Task: estimate the LDA result for Ba3B2As4 (P212121) (at 8 GPa) (remark: doubtful: the gap is so narrow that the bands may be crossed or inverted).
Answer: computed VBM–CBM gap 0.1 eV

Task: estimate the AM05 result for MgZn3O4 (magnesium zinc oxide) (P3m1, No. 156).
Answer: computed VBM–CBM gap 1.3 eV
As measured, MgZn3O4 (alloy, P63mc) has a band gap of 3.83 eV (film, optical absorption).

Q: What does rSCAN give for MoSi2 (molybdenum silicide) (P6/mmm, No. 191)?
A: The computed VBM–CBM gap is 0.0 eV.

Task: estimate the PBE result for HfNiGe (hafnium nickel germanide) (F-43m, No. 216).
Answer: computed VBM–CBM gap 0.6 eV

Q: What does HSEsol give for Cu4PbP10 (R3m)?
A: The computed VBM–CBM gap is 0.9 eV.

Task: estimate the PBE result for TlCl (Fm-3m).
Answer: computed VBM–CBM gap 2.6 eV
When TlCl (cubic, Pm-3m) is measured, the band gap is 3.2 eV.

Task: estimate the PBE result for RbKCl2 (rubidium potassium chloride) (P4/mmm, No. 123).
Answer: computed VBM–CBM gap 4.8 eV

Q: What does LDA give for Pb2BiTaO6 (lead bismuth tantalum oxide) (Fm-3m, No. 225)?
A: The computed VBM–CBM gap is 0.3 eV.

Q: What does PBEsol give for BaSrHf2O6 (barium strontium hafnium oxide) (P4/mmm, No. 123) (biaxially strained by -2% in the (001) plane)?
A: The computed VBM–CBM gap is 3.6 eV.

Task: estimate the PBEsol result for a 2D slab of ClGe4H4N.
Answer: computed VBM–CBM gap 1.3 eV

Task: estimate the LDA result for ZrWN2 (zirconium tungsten nitride) (P3m1, No. 156).
Answer: computed VBM–CBM gap 0.0 eV

Task: estimate the HSE06 result for CsLi3S2 (cesium lithium sulfide) (P-3m1, No. 164).
Answer: computed VBM–CBM gap 3.6 eV

Q: What does r²SCAN give for Au4InSb (R3)?
A: The computed VBM–CBM gap is 0.0 eV.

Q: What does HSE06 give for a 2D slab of ZrTiTe4 (zirconium titanium telluride) (+1.2% in-plane biaxial strain)?
A: The computed VBM–CBM gap is 0.0 eV.

Q: What does r²SCAN give for altaite (PbTe)?
A: The computed VBM–CBM gap is 1.0 eV.
As measured, it has a band gap of 0.29 eV (cubic, 300 K).

Q: What does LDA give for a 2D slab of Bi2Se2Te (-0.8% in-plane biaxial strain)?
A: The computed VBM–CBM gap is 1.1 eV.

Q: What does PBE give for delafossite CuO2Sc (R-3m, No. 166)?
A: The computed VBM–CBM gap is 2.2 eV.
As measured, it has an optical gap of 3.88 eV (3-layer polytype, powder, UV-vis absorption spectra).

Task: estimate the PBE0@PBE result for BaMgF2Br2 (Cm) (on the lattice of BaMgF2Cl2).
Answer: computed VBM–CBM gap 6.1 eV

Q: What does PBEsol give for WTiRu2O8 (tungsten titanium ruthenium oxide) (P2/m, No. 10) (+1.5% uniaxial deformation along [001])?
A: The computed VBM–CBM gap is 0.0 eV.

Task: estimate the LAK result for PdSnSb2 (palladium tin antimonide) (R3m, No. 160).
Answer: computed VBM–CBM gap 0.0 eV

Task: estimate the HSE06@PBE result for a 2D slab of Br6GaSb (+3% in-plane biaxial strain).
Answer: computed VBM–CBM gap 3.0 eV

Q: What does BLYP give for HfNb2V3N6 (hafnium niobium vanadium nitride) (P3m1, No. 156) (-1% uniaxial deformation along [11-20])?
A: The computed VBM–CBM gap is 0.0 eV.

Task: estimate the r²SCAN result for the Ni-Ag-Sn compound Ni3Ag3Sn2 (P-4m2, No. 115) (biaxially strained by -3% in the (110) plane).
Answer: computed VBM–CBM gap 0.0 eV

Task: estimate the PBE+D3(BJ) result for LaSe2Te2V (P-6m2, No. 187).
Answer: computed VBM–CBM gap 0.0 eV

Q: What does PBEsol give for hexagonal diamond Si (P63/mmc, No. 194)?
A: The computed VBM–CBM gap is 0.3 eV.
In the lab, it shows a band gap of 1.2 eV (4-layer polytype, optical transmission).

Q: What does r2SCAN+D3(BJ) give for CdHgSSe (P3m1, No. 156) (+1.5% uniaxial deformation along [11-20]) (remark: doubtful: the gap is so narrow that the bands may be crossed or inverted)?
A: The computed VBM–CBM gap is 0.1 eV.

Task: estimate the r²SCAN result for CPTi4 (I-4m2, No. 119).
Answer: computed VBM–CBM gap 0.0 eV

Task: estimate the r²SCAN result for the V-Pb compound V3Pb (P63/mmc, No. 194) (biaxially strained by -1% in the (0001) plane).
Answer: computed VBM–CBM gap 0.0 eV
As measured, unstrained V3Pb (A15, Pm-3n) has a band gap of 0 eV (a metal, no gap).

Q: What does PBE give for Zr3Ge3N8 (Imm2) (-1% uniaxial strain along [001])?
A: The computed VBM–CBM gap is 0.7 eV.

Q: What does PBEsol give for cubic BaO3Ti?
A: The computed VBM–CBM gap is 1.8 eV.
Experimentally, BaO3Ti (Pm-3m) has a band gap of 3.41 eV (thermal gap from high-temperature equilibrium conductivity (above 600 C), conductivity minimum vs PO2).

Task: estimate the PBE result for TaWMo2P4 (tantalum tungsten molybdenum phosphide) (Pmm2, No. 25).
Answer: computed VBM–CBM gap 0.0 eV

Q: What does HSE06 give for ScGaO3 (R32)?
A: The computed VBM–CBM gap is 5.7 eV.